fluorite-type strontium chloride
functional: HSE06@PBE
theoretical band-gap energy: 6.7 eV
measured: band gap 7.5 eV

cubic InAlSi [No. 216]
functional: PET-OMat-S (machine-learned potential)
frequency of the lowest Γ-point optical mode (negative values denote imaginary frequencies): 136.3 1/cm

calcite LuBO3 [R-3c]
functional: GGA-PBE
cell volume per atom: 12 A^3/atom
measured: volume 11.31 Å³/atom (diffraction)

Ga2InAs2Sb [I-4m2]
functional: MACE-MPA-0 (machine-learned potential)
elastic stiffness c44: 35.47 GPa
Poisson's ratio (Hill): 0.291
H_V (empirical estimate): 3.753 GPa
aggregate compressional wave velocity V_P: 4.016 km/s
polycrystalline transverse sound velocity: 2.180 km/s
θ_D from the mean sound velocity: 239.0 K

cubic calcium fluorosilicate (CaSiF6) [No. 225]
functional: PET-MAD-S 1.6 (machine-learned potential)
enthalpy of formation: -3.8 eV per atom
measured: CaSiF6 (tetragonal): formation enthalpy -2824 kJ/mol (298.15 K)

hexagonal HfTi2NbN4 [No. 187]
functional: PET-OMAD-S (machine-learned potential)
enthalpy of formation: -1.7 eV per atom

tetragonal TiSiC2 [No. 115], (110) in-plane biaxial strain of -2%
functional: DFT-LDA
strain energy: 7.076 meV per atom
⟨σ_∥⟩ (tension positive): -5.025 GPa

LuPd3 [Pm-3m]
functional: GGA-PBEsol
remark: without LO-TO splitting
ω_max(Γ): 183 1/cm

rhombohedral Al4C3 [R-3m], at 12 GPa
functional: r²SCAN
cell volume per atom: 11 A^3/atom
measured: Al4C3 (R-3m) at ambient pressure: volume 11.42 Å³/atom (diffraction)

tetragonal lithium cyanamide (Li2CN2) [No. 139]
functional: GGA-PBEsol
remark: without LO-TO splitting
ω_max(Γ): 2043 1/cm
measured: highest zone-centre phonon 2035 cm⁻¹ (powder, diffuse-reflectance FTIR)

cubic Rb3LiI4 [No. 221]
functional: r²SCAN
hole conductivity effective mass (directional harmonic mean): 1.069 m0

cubic NaLi2Bi [No. 225], at the lattice parameters of NaLi2Sb
functional: HSE06@PBE
theoretical direct band gap: 1.504 eV

rock-salt tantalum carbide
functional: SCAN
remark: doubtful
electronic DOS in a window of about ±0.4 eV centered on the Fermi energy: 0.299 states/eV per atom

defect chalcopyrite mercury thiogallate
functional: GGA-PBEsol
remark: doubtful
average nearest-neighbor distance: 2.322 Å

alpha-Sn [Fd-3m], +1.5% biaxial strain in the (001) plane
functional: GFN1-xTB (tight binding)
frequency of the lowest Γ-point optical mode (negative values denote imaginary frequencies): 207.2 1/cm

hexagonal Hf2RuC [No. 194]
functional: GGA-PBEsol
electronic DOS in a window of about ±0.2 eV centered on the Fermi energy: 0.623 states/eV per atom
arithmetic mean of the Voigt and Reuss shear moduli: 95.16 GPa
Hill-averaged Young's modulus: 246.8 GPa
elastic stiffness c11: 340.4 GPa
elastic stiffness c12: 105.8 GPa
elastic stiffness c13: 137.5 GPa